First-principles data

We ran DFT (r2SCAN) on a (110)-oriented surface of silicon(IV) selenide (SiSe2) [I-42d, tetragonal] (slab thickness = 12.1 Å) and found that its electron affinity χ is 4.19 eV.
When a (010)-oriented surface of SnSi2 [Imm2, orthorhombic] (12.4 Å thick hydrogen-passivated film) is calculated with DFT (PBEsol), the electron affinity χ is 3.91 eV.
When the (11-20) surface of CaMgS2 [R-3m] (7.7 Å film) is calculated with vdW-DF-cx, the electron affinity χ is 2.61 eV.
When a (10-10)-oriented surface of 6H-zinc(II) sulfide (slab thickness = 4.4 Å) is calculated with HSE06@PBE, the electron affinity χ is 3.83 eV. As measured, ZnS (cubic, F-43m) has an electron affinity of 3.9 eV (298 K).
We ran PBE+D3(BJ) on a sheet of In3Se2S [Cm] (2 layers) and found that its electron affinity χ is 4.58 eV.
We ran PBE0+D3(BJ) on a (010)-oriented surface of GeSiO4 [P2_1/c, monoclinic] (slab thickness = 6.6 Å) and found that its electron affinity χ is 4.75 eV.
When a (100)-oriented surface of AlGa2N3 [Imm2, orthorhombic] (slab thickness = 4.7 Å) is calculated with DFT (r2SCAN), the electron affinity χ is 3.85 eV.
When a sheet of WMoTe4 [C2/m] (1 layer) is calculated with optB88-vdW, the electron affinity χ is 3.89 eV.
When a (11-20)-oriented surface of CdZnTe2 [R3m, rhombohedral] (slab thickness = 6.8 Å) is calculated with PBEsol+D3(BJ), the electron affinity χ is 3.80 eV.
When a (010)-oriented surface of α-vanadia [Pmmn, orthorhombic] (slab thickness = 11.7 Å) is calculated with DFT (PBEsol), the electron affinity χ is 5.44 eV. Measurements on V2O5 (Pmmn) find an electron affinity of 6.46 eV.
We ran BLYP on a (11-20)-oriented surface of Al2NP [P3m1, trigonal] (slab thickness = 10.5 Å) and found that its electron affinity χ is 3.69 eV.
We ran HSE06@PBE on a (010)-oriented surface of hafnium orthosilicate (HfSiO4) [Cmmm, orthorhombic] (slab thickness = 9.8 Å) and found that its electron affinity χ is 5.13 eV.
We ran r2SCAN+D3(BJ) on a nanosheet of InSbSeTe2 [R3m, rhombohedral] (thickness of 3 layers) (remark: doubtful) and found that its electron affinity χ is 4.91 eV.
When the (001) surface of TiO2 [Pnma] (18.0 Å film) is calculated with DFT (PBE), the electron affinity χ is 3.97 eV. Experiment gives TiO2 (phase not stated) an electron affinity of 4.1 eV (from conduction band minimum versus vacuum).
When a sheet of Pt2SSe3 [Pm] (2 layers) is calculated with DFT (PBE) (remark: doubtful), the electron affinity χ is 4.96 eV.
When the (10-10) surface of Sc2GaN3 [P-3m1] (10.8 Å film) is calculated with LAK, the electron affinity χ is 3.12 eV.
We ran DFT (PBE) on a nanosheet of WMoSe3Te [P2/m, monoclinic] (number of layers: 1) (remark: doubtful) and found that its electron affinity χ is 3.44 eV.
We ran AM05 on a (110)-oriented surface of chalcopyrite magnesium silicon nitride (slab thickness = 4.9 Å) (remark: doubtful) and found that its electron affinity χ is 3.40 eV.
We ran HSE06@PBE on a nanosheet of antimony tritelluride (Sb2Te3) [Pnma, orthorhombic] (number of layers: 1) and found that its electron affinity χ is 3.83 eV.
When a (010)-oriented surface of SiSn [Cm, monoclinic] (4.2 Å thick hydrogen-passivated film) is calculated with AM05, the electron affinity χ is 2.91 eV.
We ran PBE+D3 on a (001)-oriented surface of B1 calcium monoselenide (slab thickness = 11.8 Å) and found that its electron affinity χ is 2.52 eV. When CaSe (Fm-3m) is measured, the electron affinity is 2.32 eV (temperature dependence of conductivity and thermionic emission).
We ran WC on the (0001) surface of A-type Lu2O3 [P-3m1] (5.7 Å film) and found that its electron affinity χ is 3.05 eV. Measurements on Lu2O3 (Ia-3) find an electron affinity of 2 eV.
When the (11-20) surface of Sn2SbCl [R-3m] (4.5 Å film) is calculated with hybrid DFT (HSE06), the electron affinity χ is 3.74 eV.
We ran DFT (PBE) on a (11-20)-oriented surface of barium metaantimonate (BaSb2O6) [P-31m, trigonal] (slab thickness = 10.8 Å) and found that its electron affinity χ is 4.76 eV.
We ran rev-vdW-DF2 on a nanosheet of rhombohedral antimony(III) selenide (thickness of 3 layers) and found that its electron affinity χ is 5.16 eV. Experimentally, Sb2Se3 (Pnma) has an electron affinity of 4.15 eV.
We ran DFT (PBEsol) on a (11-20)-oriented surface of aluminium oxide (Al2O3) [R3m, rhombohedral] (slab thickness = 7.5 Å) and found that its electron affinity χ is 3.52 eV. Experimentally, Al2O3 (phase not stated) has an electron affinity of 1.92 eV.
We ran HSE06@PBE on the (10-10) surface of wurtzite ZnSe [P63mc] (3.5 Å film) and found that its electron affinity χ is 3.14 eV. As measured, ZnSe (cubic, F-43m) has an electron affinity of 4.09 eV.
We ran PW91 on a (001)-oriented surface of beta-manganese(IV) oxide (slab thickness = 5.7 Å) (remark: not the ground state) and found that its electron affinity χ is 5.56 eV. Experiment gives MnO2 (β, P42/mnm) an electron affinity of 5.29 eV (pyrolytic, n-type, high vacuum after heat treatment).
When a (001)-oriented surface of monoclinic silver(I) telluride (slab thickness = 11.4 Å) is calculated with hybrid DFT (HSE06), the electron affinity χ is 4.04 eV.
We ran DFT (PBEsol) on the (11-20) surface of Al5P3As2 [R3m] (5.9 Å film) and found that its electron affinity χ is 5.21 eV.
We ran PBE+D3(BJ) on a (0001)-oriented surface of phenacite-type germanium(IV) nitride (slab thickness = 7.8 Å) and found that its electron affinity χ is 5.21 eV.
When the (010) surface of alpha-PbF2 [Pnma] (9.6 Å film) is calculated with HSE06@PBE, the electron affinity χ is 1.60 eV.